DFT results

Nb2MoGa2 (No. 127), neutral H in an interstitial position (H(i)), 30-atom cell by PBEsol -> density of states within about 0.4 eV of the Fermi energy 0.458 states/eV per atom
Zr3GaN (No. 63), C dopant on a N site (CN), 1 in 6 by r2SCAN -> density of states within about 0.4 eV of the Fermi energy 0.557 states/eV per atom
Sc4IrPd3 (No. 123), neutral Pd-on-Sc antisite (PdSc) (next to 8 Pd and 6 Sc), 32-atom cell by HISS -> density of states within about 0.4 eV of the Fermi energy 0.402 states/eV per atom
A15 Nb3In by OFR2 -> density of states within about 0.4 eV of the Fermi energy 1.298 states/eV per atom
Fe2Ni7 (No. 162), Mn dopant on a Ni site (MnNi) (next to 6 Fe and 6 Ni), 1 in 21 by HSE06 (remark: doubtful: the cells may be in different spin or electronic states, so their differences needn't come from the stated change) -> density of states within about 0.4 eV of the Fermi energy 0.280 states/eV per atom, spin polarisation in the vicinity of the Fermi level -21.50 %, cell spin magnetic moment 40.83 Bohr magnetons, largest local spin magnetic moment μ_spin 3.987 Bohr magnetons
OsTlOCl4, atomically thin sheet by LDA -> density of states within about 0.4 eV of the Fermi energy 0.532 states/eV per atom
Mg8LaZn4 (No. 12), Li dopant on a Mg site (LiMg) (12-fold site), 1 in 16 by vdW-DF (remark: doubtful) -> density of states within about 0.4 eV of the Fermi energy 0.360 states/eV per atom
Sr3Bi2O (No. 63) by HSE06 -> density of states within about 0.4 eV of the Fermi energy 0.145 states/eV per atom
famatinite Cu3SbS4 (No. 121) by LDA -> density of states within about 0.4 eV of the Fermi energy 0.296 states/eV per atom
CaNiSi3 (I4mm), neutral Si vacancy (4-fold site), 25-atom cell by v2-sregTM -> density of states within about 0.4 eV of the Fermi energy 0.329 states/eV per atom
TiNbWAl9 (No. 8), Mo dopant on a Nb site (MoNb), 1 in 5 by r2SCAN -> density of states within about 0.4 eV of the Fermi energy 0.235 states/eV per atom
L12 PtCu3 by HSE12s -> density of states within about 0.4 eV of the Fermi energy 0.236 states/eV per atom
CoPdAs6 (No. 12) by HISS (remark: doubtful) -> density of states within about 0.4 eV of the Fermi energy 0.285 states/eV per atom
LaIrSbO (No. 129), neutral Sb-on-Ir antisite (SbIr), 32-atom cell by LDA -> density of states within about 0.4 eV of the Fermi energy 0.312 states/eV per atom
WCr2 (No. 194) by PBEsol -> density of states within about 0.4 eV of the Fermi energy 1.313 states/eV per atom, VRH shear modulus G 87.14 GPa, Hill-averaged Young's modulus 238.2 GPa, elastic constant C11 417.4 GPa, elastic constant C12 257.0 GPa, elastic constant C13 227.1 GPa
Ga2AlNAs2 (Cm), neutral Al vacancy, 36-atom cell by PBEsol -> density of states within about 0.4 eV of the Fermi energy 0.212 states/eV per atom
Ca2Ir4ZnGa3 (P-4m2), neutral H interstitial, 40-atom cell by r2SCAN -> density of states within about 0.4 eV of the Fermi energy 0.356 states/eV per atom
TaWCr2 (Fm-3m), neutral Ta vacancy, 32-atom cell by r²SCAN+rVV10 -> density of states within about 0.4 eV of the Fermi energy 0.767 states/eV per atom
Ti3AuC (No. 63), neutral vacancy on the Au sublattice (VAu), 30-atom cell by HSE06 -> density of states within about 0.4 eV of the Fermi energy 0.496 states/eV per atom
La4Pd4ZnSn3 (No. 6) by HSE06 -> density of states within about 0.4 eV of the Fermi energy 0.443 states/eV per atom, ΔE_mix vs. Pnma LaPdZn and Pnma LaPdSn 4.983 meV/atom
C1b MnPtSn by HSE12s -> density of states within about 0.4 eV of the Fermi energy 0.416 states/eV per atom, spin polarisation in the vicinity of the Fermi level -15.32 %, largest local spin magnetic moment μ_spin 4.572 Bohr magnetons [lab value: ordered moment = 3.52 μB (cubic half-Heusler, for Mn, 2 K, powder neutron diffraction)]
Pd5AuIn2 (No. 139), neutral vacancy on the Pd sublattice (VPd) (next to 4 In and 8 Pd), 32-atom cell by HSE06 (remark: doubtful) -> density of states within about 0.4 eV of the Fermi energy 0.238 states/eV per atom
Fe5Co7Pt2 (C2/m), neutral Co-on-Fe antisite (next to 8 Co), 28-atom cell by PBEsol (remark: doubtful: it relaxed to a cell whose proportions differ from the given one's by over 8%) -> density of states within about 0.4 eV of the Fermi energy 0.923 states/eV per atom, spin polarisation in the vicinity of the Fermi level -52.85 %, cell spin magnetic moment 50.99 Bohr magnetons, largest local spin magnetic moment μ_spin 2.752 Bohr magnetons
Ti4GaC2 (No. 63), neutral Ga-on-C antisite (GaC), 42-atom cell by r²SCAN+SOC -> density of states within about 0.4 eV of the Fermi energy 0.495 states/eV per atom
Hf3ZrC3N (No. 8), neutral vacancy on the N sublattice (VN) (next to 3 Hf and 3 Zr), 48-atom cell by PBEsol (remark: doubtful: it relaxed to a cell whose proportions differ from the given one's by over 8%) -> density of states within about 0.4 eV of the Fermi energy 0.168 states/eV per atom
Sr3Pd7In2 (C2/m), neutral Pd vacancy (6-fold site), 36-atom cell by PBEsol -> density of states within about 0.4 eV of the Fermi energy 0.441 states/eV per atom
KReF6 (No. 225) by LDA -> density of states within about 0.4 eV of the Fermi energy 0.531 states/eV per atom, spin polarisation in the vicinity of the Fermi level 97.78 %, largest local spin magnetic moment μ_spin 1.440 Bohr magnetons
Ta5Nb2C7 (No. 166) by HSE06 -> density of states within about 0.4 eV of the Fermi energy 0.276 states/eV per atom
Hf2GeSb (No. 194) by HISS -> density of states within about 0.4 eV of the Fermi energy 0.360 states/eV per atom
Ti5P3 (No. 193), Ta dopant on a Ti site (TaTi) (5-fold site), 1 in 20 by HSE06 -> density of states within about 0.4 eV of the Fermi energy 0.574 states/eV per atom
Hf3S4Te2 (C2/m) by r²SCAN+rVV10 (remark: doubtful: the average over energy may be far from the value at the Fermi level itself, and can even change the other way) -> density of states within about 0.4 eV of the Fermi energy 0.135 states/eV per atom
ZrMoN2 (No. 148), Sc dopant on a Zr site (ScZr) (site 2 of 2), 1 in 12 by PBEsol -> density of states within about 0.4 eV of the Fermi energy 0.309 states/eV per atom